Calculated properties

| crystal | space group | system | method | result | observed |
|---|---|---|---|---|---|
| Pd2Au2Zn | Fmmm | - | HSE | volume 15.7 Å³/atom | - |
| AgGaP2S6 | C2 | freestanding sheet, 1L | HSE06+D3 | ionization potential 6.55 eV | - |
| La4PtPd3 | Pmm2 | - | LAK | density of states within about 0.4 eV of the Fermi level 0.739 states/eV per atom | - |
| La2Fe2Al2C | C2/m | - | r²SCAN | density of states within about 0.4 eV of the Fermi level 0.706 states/eV per atom | - |
| Nb2WCN2 | P-6m2 | (11-20) surface, 7.3 Å film | HSE | density of states within about 0.2 eV of the Fermi level 0.369 states/eV per atom | - |
| MgZrRhZn | F-43m | - | r2SCAN+rVV10 | density of states within about 0.2 eV of the Fermi level 0.635 states/eV per atom; mean Fermi velocity 4.485 10⁵ m/s | - |
| Mn3Fe2Co2 | R-3m | - | HISS | density of states within about 0.2 eV of the Fermi level 0.561 states/eV per atom | - |
| zinc-blende ZnS | F-43m | - | LDA | volume 19.0 Å³/atom | volume = 19.84 Å³/atom (diffraction) |